Simulation summary

Task: estimate the r2SCAN meta-GGA result for CrNd2O4 [No. 139].
Answer: cell volume per atom 13.9 Å3/atom

Q: What does r2SCAN meta-GGA give for Ir2Ca2Si [No. 71]?
A: The cell volume per atom is 19.8 Å3/atom.
As measured, Ir2Ca2Si (C2/c) has a volume of 20.21 Å³/atom (diffraction).

Task: estimate the r2SCAN meta-GGA result for Li4BN5 [No. 65].
Answer: cell volume per atom 12.4 Å3/atom

Task: estimate the r²SCAN+rVV10 result for NbK2Cl4F2 [No. 12].
Answer: cell volume per atom 23.3 Å3/atom